Computed values

GGA-PBE gives HfTiO4 [P-3m1] a volume of 27.4 Å³/atom. GGA-PBEsol predicts that Ir2Cu3Al3 [P-6m2] (at 6 GPa) has a volume of 13.9 Å³/atom. SevenNet-0 (machine-learned potential) gives monoclinic TaNb2C3 [C2/m] (ordered, space group C2/m, 50% unlike pairs) a volume of 11.4 Å³/atom. GGA-PBEsol gives alpha-NaFeO2-type potassium bismuth sulfide a volume of 27.0 Å³/atom. In experiments on it, the volume is 27.18 Å³/atom (293 K, diffraction). GGA-PBEsol gives tetragonal HfTa3Se8 [I-42m] a volume of 21.4 Å³/atom. GFN1-xTB (tight binding) predicts that rhombohedral WSSe [R3m] has a volume of 17.7 Å³/atom. GGA-PBE predicts that rhombohedral V2Mo11Co13 [R-3m] has a volume of 12.8 Å³/atom. PW91 predicts that tetragonal sodium bismuth sulfide [P4/mmm] has a volume of 23.3 Å³/atom. MACE-MPA-0 (machine-learned potential) gives SrCaRu2O6 [Amm2] (+0.8% uniaxial strain along [001]) a volume of 12.1 Å³/atom. GGA-PBE gives orthorhombic indium oxybromide [Fddd] a volume of 18.9 Å³/atom. GGA-PBE predicts that monoclinic HgZrTa2O8 [Cm] has a volume of 13.8 Å³/atom. PET-MAD-S 1.6 (machine-learned potential) predicts that monoclinic K4LiAlF8 [C2/m] has a volume of 14.4 Å³/atom. GGA-PBEsol predicts that Sc5TiN6 [P-3m1] has a volume of 10.8 Å³/atom. GGA-PBE predicts that Rb4SnO4 [P-1] has a volume of 23.7 Å³/atom. Experimentally, it has a volume of 22.45 Å³/atom (293 K, diffraction). r²SCAN predicts that ScRu2 [P63/mmc] has a volume of 16.2 Å³/atom. GFN1-xTB (tight binding) gives monoclinic GeSi2N4 [Pm] (biaxially strained by -3.6% in the (100) plane) a volume of 11.3 Å³/atom. PET-OMat-S (machine-learned potential) gives CaC2 [P-1] (started as P-1 (form 1)) a volume of 16.1 Å³/atom. Measurements on it find a volume of 16.32 Å³/atom (diffraction). GGA-PBEsol gives cubic iron [Fm-3m] (remark: doubtful) a volume of 9.8 Å³/atom. In the lab, Fe (Im-3m) shows a volume of 11.78 Å³/atom (298 K, diffraction). DFT-LDA predicts that TaVSe5 [I4mm] has a volume of 35.7 Å³/atom. PET-MAD-S 1.6 (machine-learned potential) gives tetragonal ZrTiSe4 [I-4m2] (under uniaxial strain of -1.5% in the [100] direction) a volume of 24.1 Å³/atom. In experiments on unstrained ZrTiSe4 (P2/m), the volume is 23.13 Å³/atom (diffraction). GGA-PBEsol gives ZnSnO3 [C2/m] (+1% uniaxial strain along [010]) a volume of 12.3 Å³/atom. SevenNet-0+D3(BJ) (machine-learned potential) predicts that orthorhombic HgMg2S2Se [Imm2] has a volume of 24.6 Å³/atom. GGA-PBEsol predicts that tetragonal CdHfAs2O8 [I-4m2] (biaxially strained by -0.8% in the (001) plane) has a volume of 12.0 Å³/atom. GGA-PBE gives monoclinic Zn3P2O8 [C2/c] (under uniaxial strain of +0.8% in the [010] direction) a volume of 13.8 Å³/atom. Experiment gives unstrained Zn3P2O8 (C2/c) a volume of 12.80 Å³/atom (diffraction).